First-principles data

HSE06@PBE predicts that Na$_{3}$AsS$_{4}$ (No. 114) (+2.4% biaxial strain in the (100) plane, other dimensions held) has a calculated lowest direct band-gap energy E$_{dir}$ of 2.605 eV.
GGA-PBEsol predicts that Bi$_{7}$Cs$_{3}$Se$_{12}$ (No. 8) (+2% uniaxial strain along [100], other dimensions held) has a ⟨d$_{NN}$⟩ of 2.955 angstrom, a minimum first-shell distance around Se of 2.790 angstrom and a first-shell Se bond distance (max.) of 3.177 angstrom.
GGA-PBEsol gives MnHgSSe (P3m1) (at 0.5 GPa) a magnetic moment per atom of 1.24 Bohr magnetons per atom.
DFT-LDA gives Al7P4As3 (R3m) (R3m order with 14% unlike pairs) a calculated band gap of 1.15 eV.
GGA-PBE predicts that ScInZn$_{4}$O$_{7}$ (No. 194) has a formation energy of -1.82 eV/atom.
PBE+U gives CrNiKF$_{6}$ (No. 74) a largest single-site spin moment (m$_{max}$) of 2.900 μB.
GGA-PBEsol gives Si6GeSn5 (P3m1) (-3% biaxial strain in the (0001) plane) an energy difference ΔE with respect to the unstrained lattice of 23.09 meV/atom and an average in-plane stress (σ$_{xx}$ + σ$_{yy}$)/2 (tensile > 0) of -4.763 GPa.
PET-OMat-S (machine-learned potential) predicts that Nb3MoO8 (Cmmm) has a frequency of the lowest Γ-point optical mode (negative values denote imaginary frequencies) of 88.29 cm⁻¹.
r2SCAN+rVV10 gives PtVTe$_{4}$ (No. 10) (at 8 GPa) a DOS within ~0.2 eV of E$_{F}$ of 0.398 states/eV per atom, a spin polarization P close to the Fermi level of 24.71 % and a largest single-site spin moment (m$_{max}$) of 1.788 μB.
GGA-PBE gives FeBC (No. 186) a formation energy of 0.05 eV/atom.
WC predicts that Al$_{2}$GaAsSb$_{2}$ (No. 44) has a calculated band gap of 0.49 eV.
In experiments on unstrained Li2GeTeO6 (R3), the band gap is 4.65 eV (powder, diffuse reflectance). GW (G₀W₀@PBE) predicts that Li$_{2}$GeTeO$_{6}$ (No. 146) (+2% biaxial strain in the (0001) plane) has a calculated band gap of 3.21 eV.
rev-vdW-DF2 gives BiZnPbCl (No. 187) (-2% biaxial strain in the (0001) plane) a unit cell dimension a of 3.446 angstrom, a lattice parameter c of 20.86 angstrom, a calculated density of 8.002 g cm⁻³, a ⟨d$_{NN}$⟩ of 2.866 angstrom, a minimum first-shell distance around Zn of 2.331 angstrom and a first-shell Zn bond distance (max.) of 2.437 angstrom.
GFN1-xTB (tight binding) predicts that Ru3IrO8 (P2/m) (remark: without LO-TO splitting) has an ω$_{max}$(Γ) of 586 cm⁻¹.
r2SCAN meta-GGA gives 2H-AlAuO$_{2}$ (remark: doubtful: it includes the strain energy of another functional's geometry) a formation energy of -2.13 eV/atom.
As measured, unstrained SiC (3C, F-43m) has a smallest direct gap of 6.0 eV (298 K). GW (G₀W₀@PBEsol) gives 4H-SiC (-3% biaxial strain in the (0001) plane) a calculated lowest direct band-gap energy E$_{dir}$ of 4.187 eV.